Calculations on Mn3Co3Pt2 (space group P4mm, #99) with DFT-LDA (remark: not the ground state) yield a magnetic moment of 1.90 Bohr magnetons per atom. With WC, we obtain for rocksalt strontium oxide (space group Fm-3m, #225) a calculated lowest direct band-gap energy E_dir of 3.272 eV. When SrO (Fm-3m) is measured, the smallest direct gap is 5.79 eV (at X, at an unstated temperature, by optical measurements, on a single crystal). With r²SCAN, we obtain for AlB3N4 (space group Pmm2, #25) (remark: doubtful: it includes the strain energy of another functional's geometry) a ΔHf of -1.15 eV/atom. Calculations on iron diselenide (FeSe2) (space group P-3m1, #164) with PBE+D3(BJ) (remark: not the ground state) yield a volume per atom of 17.8 Å³/atom. When FeSe2 (Pnnm) is measured, the volume is 16.61 Å³/atom (diffraction). With revPBE+D3, we obtain for Mg6CdZnSe8 (space group Cmmm, #65) a calculated lowest direct band-gap energy E_dir of 0.592 eV. With SCAN, we obtain for TiCoCuAl (space group Pmm2) an electronic DOS in a window of about ±0.2 eV centered on the Fermi energy of 0.703 states/eV per atom and an avg. Fermi velocity vF of 3.351 10⁵ m/s. With PET-OMat-S (machine-learned potential), we obtain for Hg2TeS (space group Fmmm, #69) (P = 4 GPa) a volume per atom of 24.5 Å³/atom. With LAK, we obtain for MgZn3HfO6 (space group R3m, #160) (remark: doubtful: it includes the strain energy of another functional's geometry) a ΔHf of -2.52 eV/atom. With DFT-LDA, we obtain for a sheet of SrHfSe6 a calculated energy gap of 0.00 eV. With GGA-PBEsol, we obtain for InGa3Al2N6 (space group Cm, #8) ((010)-plane biaxial strain: +3%) (remark: doubtful) a mh* (harmonic average over directions) of 0.538 m₀. Calculations on ilmenite-type zinc metagermanate (uniaxial ε_[1-100] = +2%, ε⊥ = 0) with GGA-PBE yield a mean nearest-neighbour distance of 1.934 Å, a shortest center-to-vertex distance in the O coordination polyhedron of 1.903 Å and a maximum first-shell O–neighbour separation r_max of 2.040 Å. With PBE+D3(BJ), we obtain for InBP2 (space group P-3m1, #164) a ΔHf of 0.00 eV/atom. Calculations on CuAu-ordered InGaSb2 (space group P-4m2) with GGA-PBEsol (remark: doubtful) yield an elastic constant C44 of 29.94 GPa, a Voigt-Reuss-Hill Poisson ratio ν_VRH of 0.309, a calculated Vickers hardness (empirical relation) of 3.080 GPa, a speed of sound (longitudinal, polycrystalline) of 3.623 km/s, a polycrystalline transverse sound velocity of 1.904 km/s and a θD^el of 200.5 K. With HSE, we obtain for CuPt-ordered GaAlAs2 (space group R3m, #160) a calculated energy gap of 1.53 eV. With GGA-PBEsol, we obtain for Rb2K3Cl5 (space group C2/m) (+1.2% biaxial strain in the (010) plane) an energy relative to the unstrained structure of 0.371 meV per atom and an average of the two in-plane principal stresses (tension taken as positive) of 0.426 GPa. With PET-OMat-S (machine-learned potential), we obtain for rhombohedral antimony ((0001)-plane biaxial strain: -2.4%) a lowest optical phonon frequency at Γ (imaginary shown as negative) of 120.9 cm⁻¹. Calculations on K4Au6S5 (space group P31m, #157) with PET-OMat-S (machine-learned potential) yield a volume per atom of 30.4 Å³/atom. In the lab, K4Au6S5 (P-62c) shows a volume of 26.39 Å³/atom (diffraction). With GGA-PBEsol, we obtain for rocksalt silver chloride (space group Fm-3m, #225) (uniaxial ε_[110] = +1.5%, ε⊥ = 0) (remark: doubtful) a mh* (harmonic average over directions) of 0.656 m₀. With r2SCAN+rVV10, we obtain for SnSi3O8 (space group C2, #5) an effective mass of electrons of 0.72 m₀. Calculations on PdCuSnBi (space group Pmm2, #25) (same cell size and shape as AuCuSnBi) with GGA-PBEsol yield an electronic DOS in a window of about ±0.2 eV centered on the Fermi energy of 0.516 states/eV per atom. Calculations on PbHgZnS3 (space group P3m1, #156) with GGA-PBEsol yield a ΔHf of -0.37 eV/atom. Calculations on Sn2Si3Ge5 (space group I-4m2, #119) ((001)-plane biaxial strain: -1.2%) with vdW-DF (remark: doubtful) yield an energy relative to the unstrained structure of 2.527 meV per atom. With rev-vdW-DF2, we obtain for W3ReS2Se6 (space group P3m1, #156) an electronic DOS in a window of about ±0.4 eV centered on the Fermi energy of 0.252 states/eV per atom. Calculations on Al3PAs2 (space group I-4m2, #119) with GGA-PBEsol (remark: without LO-TO splitting) yield a highest Γ-point phonon frequency of 423 cm⁻¹. Calculations on Rh5B4 (space group P6_3/mmc, #194) (+2.4% (10-10) biaxial strain, out-of-plane dimension fixed) with GGA-PBEsol (remark: doubtful) yield an electronic DOS in a window of about ±0.4 eV centered on the Fermi energy of 0.348 states/eV per atom. Calculations on CSi7 (space group Pm, #6) with GFN1-xTB (tight binding) yield an electronic DOS in a window of about ±0.2 eV centered on the Fermi energy of 0.051 states/eV per atom. With HSEsol, we obtain for Ga2PAs (space group P2_13, #198) a calculated lowest direct band-gap energy E_dir of 0.322 eV. In experiments on GaP0.5As0.5 (alloy, F-43m), the smallest direct gap is 2.04 eV (polycrystal, 1e+17 carriers per cm³, 300 K, electroreflectance). With SevenNet-l3i5 (machine-learned potential), we obtain for ThOs2B2 (space group Fddd, #70) ((010)-plane biaxial strain: +1%) (remark: without LO-TO splitting) a highest Γ-point phonon frequency of 787 cm⁻¹. Calculations on rock-salt ScN (space group Fm-3m) (+3% biaxial strain in the (111) plane) with GGA-PBE yield an energy relative to the unstrained structure of 28.07 meV per atom and an average of the two in-plane principal stresses (tension taken as positive) of 12.62 GPa. With MACE-MPA-0+D3(BJ) (machine-learned potential), we obtain for Ga4TeSeS2 (space group P3m1) an incompressibility of 28 GPa. With PET-MAD-S 1.6 (machine-learned potential), we obtain for ScTaB2 (space group Pmn2_1, #31) (uniaxial strain ε = -0.75% along [010]) a volume per atom of 11.9 Å³/atom. With r²SCAN, we obtain for CoCu (space group P4/nmm, #129) a calculated energy gap of 0.00 eV.